Simulation summary

Formula  Space group  Case  Functional  Atomic volume [A^3/atom]  experiment
KLi2P  R-3m, #166  -  GGA-PBEsol  21.6  -
SrNb2S6  C2/m, #12  -  SevenNet-0 (machine-learned potential)  26.4  -
Ru2CoAl3  P4/mmm, #123  -  GGA-PBEsol  12.6  -
Ir7In  Fm-3m  -  SCAN  14.2  -
Hf2ZrNbN4  Pmmm  -  MACE-MPA-0 (machine-learned potential)  11.7  -
Mo2RuNi  I4/mmm, #139  -  BLYP  14.6  -
CaMgAgAuGa  C2221, #20  -  r²SCAN  21.4  -
WNbMo4  P-3m1, #164  -  PET-OMat-S (machine-learned potential)  16.2  -
InGaNAs  R3m, #160  (0001) plane strained biaxially by -2%  MACE-MPA-0 (machine-learned potential)  19.0  -
Cu3Ga  Pm-3m  -  GGA-PBEsol  12.0  -
TlAlF4  P4/mmm  -  r2SCAN+SOC  14.0  volume = 13.87 Å³/atom (diffraction)
Ti5W  P4/mmm, #123  -  r²SCAN  17.0  -